YLuAl2O6 in I-42m, at 20 GPa by GGA-PBE -> a 5.053 Å, unit-cell edge length c 7.290 Å, D_calc 7.384 g/cc, average nearest-neighbor distance 1.918 Å, shortest Al–neighbor distance in the first coordination shell 1.822 Å, distance from aluminum to the furthest atom in its first coordination sphere 1.841 Å
Ag5AsBr2 in R-3m, at 1.5 GPa by GGA-PBEsol -> relative change in volume ΔV/V0 -2.951 %
Cu3Al5 in Pmm2, -2.25% uniaxial strain along [001], other dimensions held by GGA-PBE -> average nearest-neighbor distance 2.608 Å, shortest Cu–neighbor distance in the first coordination shell 2.578 Å, distance from copper to the furthest atom in its first coordination sphere 2.842 Å
Pb3SSe2 in I4/mmm by WC (remark: doubtful: it includes the strain energy of another functional's geometry) -> heat of formation -0.54 eV/atom
NaLi5Bi2 in P3m1 by LDA -> hole effective mass (harmonic mean over directions) 0.195 m_0, Voigt–Reuss–Hill shear modulus 20.51 GPa, E_Hill 48.71 GPa, c11 63.62 GPa, c12 13.36 GPa
monoclinic Nb6C5 in C2/m by optB88-vdW -> electronic density of states near the Fermi level (within about 0.4 eV) 0.345 states/eV per atom
Bi3SbSe6 in R3m by SevenNet-0+D3(BJ) (machine-learned potential) -> c44 16.70 GPa, VRH Poisson's ratio 0.353
ordered InP0.25As0.75 in Cmm2 by GFN1-xTB (tight binding) -> bulk modulus K 56 GPa
TaNbO5 in C2/m, -1.2% uniaxial strain along [010] by r²SCAN -> CBM effective mass 0.73 m_0
ordered ScIn0.5Ga0.5O3 in Cm, +1.5% uniaxial strain along [010] by MACE-MPA-0 (machine-learned potential) -> strain-induced change in total energy 1.461 meV atom⁻¹, uniaxial stress (+ tensile, − compressive) 2.541 GPa
NiSnS3 in R3m by LDA -> cell volume per atom 17.2 Å³/atom
Sc5In2N7 in C2/m, C2/m order with 38% unlike pairs by r²SCAN (remark: without LO-TO splitting) -> highest optical phonon frequency at Γ 634 1/cm
Sc2Se3 in Pnma, +2% biaxial strain in the (100) plane by GGA-PBE -> CBM effective mass 0.77 m_0
InGaSSe in R3m, +1.6% biaxial strain in the (0001) plane, other dimensions held by PBE+D3(BJ) -> average nearest-neighbor distance 2.524 Å, shortest S–neighbor distance in the first coordination shell 2.538 Å, distance from sulfur to the furthest atom in its first coordination sphere 2.538 Å
cubic BaF2 in Fm-3m by LDA -> ε(0) 7.4 [experimental value: static permittivity 7.33 (fluorite, single crystal, at 1 MHz)]
CrTaO4 in I41md, +2.4% biaxial strain in the (110) plane, other dimensions held by GGA-PBEsol -> net magnetization 0.50 Bohr magnetons per atom
CuAu-ordered Ga0.5In0.5Sb by r²SCAN -> cell volume per atom 32.0 Å³/atom
TaNbCN in Pm, +2% biaxial strain in the (001) plane by r²SCAN -> electronic density of states near the Fermi level (within about 0.2 eV) 0.542 states/eV per atom
TiWO4 in I-4m2 by MS2 -> cell volume per atom 10.9 Å³/atom
Pb2ZrSnO6 in P4/mmm by GGA-PBE -> heat of formation -1.88 eV/atom
tetragonal KNbO3, +1.6% uniaxial strain along [100] by r2SCAN+D3(BJ) -> cell volume per atom 12.9 Å³/atom [experimental value: unstrained KNbO3 (P4mm): volume 12.98 Å³/atom (diffraction)]
wurtzite InN in P63mc, +3% biaxial strain in the (10-10) plane, other dimensions held by PBE+D3 -> calculated band gap 0.00 eV [experimental value: unstrained InN (P63mc): band gap 0.7 eV (approximate)]
CaCN2 in R-3m by GGA-PBEsol -> a 3.663 Å, unit-cell edge length c 14.78 Å, D_calc 2.324 g/cc, average nearest-neighbor distance 1.538 Å, shortest C–neighbor distance in the first coordination shell 1.235 Å, distance from carbon to the furthest atom in its first coordination sphere 1.235 Å [experimental value: a = 3.701, c = 14.714 Å (diffraction), density 2.3 g/cm³ (given as specific gravity)]
wurtzite AlP in P63mc, -1% uniaxial strain along [1-100] by PET-OMAD-S (machine-learned potential) -> strain-induced change in total energy 0.695 meV atom⁻¹, uniaxial stress (+ tensile, − compressive) -1.109 GPa